Compound  Symmetry  System  Functional  Remark  Calculated band gap [eV]  experimental value
tetragonal Mn2CoGe  P4/mmm  -  PBEsol+DMFT  -  0.00  -
orthorhombic Pt3Cu3Al2  Pmmm  -  HSE06 hybrid DFT  -  0.00  -
CuGeP2  I-42d  -  DFT (PBEsol)  -  0.00  -
monoclinic CuBSSe  Cc  -0.8% isotropic strain within the (100) plane  HSE06 hybrid DFT  -  2.39  -
monoclinic NaSnCl3  Pm  using the CuSnCl3 cell parameters  SCAN  -  3.25  -
rhombohedral Ag6Si  R-3m  -  DFT (PBEsol)  -  0.00  -
hexagonal PtNi7  P-6m2  -1.2% isotropic strain within the (0001) plane  HSE06 hybrid DFT  -  0.00  -
monoclinic HfTiSe4  C2/c  -  HSEsol  doubtful: the cells may differ in a second way, such as a distortion that only some of them made, so their differences needn't come from the stated change  0.50  -
tetragonal Cs2PdHgBr6  I4/mmm  -2% strain applied along the [100] axis  evGW0@PBEsol  -  2.49  -
tetragonal Co4Al3Si  P4/mmm  2.5 GPa  HSE06 hybrid DFT  -  0.00  -
tetragonal Sc6AlSn  P4/mmm  applied [001]–[100] shear of +4.5%  HSE06 hybrid DFT  -  0.00  -
RuAl2  Pnma  -  DFT (PBEsol)  -  0.00  RuAl2 (Fddd): band gap = 0.3 eV (polycrystal, 95% dense, Arrhenius fit of resistivity above 500 K)
tetragonal Hf6RuRh  I4/mmm  -  r2SCAN meta-GGA  -  0.00  -
tetragonal MgTaRh2  P4/mmm  -  DFT (PBEsol)  -  0.00  -
orthorhombic InAl3P2Sb2  Cmm2  -  HSE06 hybrid DFT  -  1.10  -
hexagonal HgGaSSe  P6_3mc  using the InGaSSe cell parameters  BEEF-vdW  -  0.00  -